DFT results

In experiments on Nb3Pt (Pm-3n), the volume is 17.16 Å³/atom (diffraction). Calculations on Cr3Si-type Nb3Pt with hybrid DFT (HSE06) yield a volume of 17.1 Å³/atom.
With rMS-RPBEl, we obtain for CaPdP (P63/mmc) (-1% equibiaxial strain in (10-10)) a volume of 20.2 Å³/atom.
Calculations on FeIr2Ge (Fm-3m) with DFT (r2SCAN) (remark: doubtful) yield a formation energy of -0.06 eV/atom.
Calculations on Ti4Mo3 (C2/m) (+1.5% biaxial strain in the (100) plane) with DFT (r2SCAN) yield a volume of 16.3 Å³/atom.
With hybrid DFT (HSE06), we obtain for Cd2Mg3S3Se2 (Imm2) (-0.8% equibiaxial strain in (010)) a calculated smallest direct gap of 2.809 eV.
With PET-OMat-S (machine-learned potential), we obtain for MgHg6Se5Te2 (R3m) a volume of 32.1 Å³/atom.
With hybrid DFT (HSE06), we obtain for Ag3CuS2 (I41/a) (+0.8% equibiaxial strain in (001)) (remark: doubtful) an extinction coefficient at 589 nm of 0.086.
Calculations on K2TiBr6 (potassium hexabromotitanate(IV)) (I4/m) with DFT (LDA) yield a hole mass (harmonic mean over directions) of 0.692 m_e.